r2SCAN meta-GGA predicts that B11 ZrAg (+3.6% uniaxial strain parallel to [110]) has a V/N of 20.3 Å³/atom. Experiment gives unstrained ZrAg (P4/nmm) a volume of 19.85 Å³/atom (diffraction).
PET-OMat-S (machine-learned potential) gives ordered In0.25Ga0.75P [P-4m2] a V/N of 22.2 Å³/atom.
r2SCAN meta-GGA gives TiTaCN [P3m1] a V/N of 10.4 Å³/atom.
GGA-PBE gives D022 VAl3 [I4/mmm] a V/N of 14.7 Å³/atom.
GGA-PBEsol predicts that HfPtSi [Pnma] has a V/N of 15.7 Å³/atom. Experiment gives it a volume of 15.91 Å³/atom (diffraction).
r2SCAN meta-GGA gives Mo2NbCN2 [I4mm] a V/N of 10.8 Å³/atom.
r2SCAN meta-GGA gives C15 HfZn2 (+1.6% biaxial strain parallel to (001)) a V/N of 16.4 Å³/atom. In experiments on unstrained HfZn2 (Fd-3m), the volume is 16.34 Å³/atom (diffraction).
r2SCAN+rVV10 gives rocksalt PbTe [Fm-3m] a V/N of 34.2 Å³/atom. Experiment gives it a volume of 33.60 Å³/atom (diffraction).